Calculated properties

With r2SCAN + spin-orbit coupling, we obtain for conduction-band electrons in NiPt2Se6 (C2/m, monoclinic) (remark: The undoped crystal's own electrons and holes change the coefficient by 10 μV/K or more up to 10²⁰ per cm³ at 300 K, up to 10²¹ at 600 K and up to 10²¹ at 900 K, and the second set's often at heavier doping and lower temperature too. Those values hang on the overlap, and on giving electrons and holes the same relaxation time. r2SCAN can close a real gap. HSE06 gives these bands a gap of 0.11 eV) a S at carrier concentration 1e+18 cm⁻³ and T = 900 K of -59 μV/K, a S at carrier concentration 1e+19 cm⁻³ and T = 900 K of -60 μV/K, a S at carrier concentration 1e+20 cm⁻³ and T = 900 K of -71 μV/K and a S at carrier concentration 1e+21 cm⁻³ and T = 900 K of -101 μV/K.
With r2SCAN meta-GGA, we obtain for NpCuPO (P4/nmm, tetragonal) a cell volume per atom of 15 Å³/atom. Experiment gives it a volume of 14.57 Å³/atom (100 K, diffraction).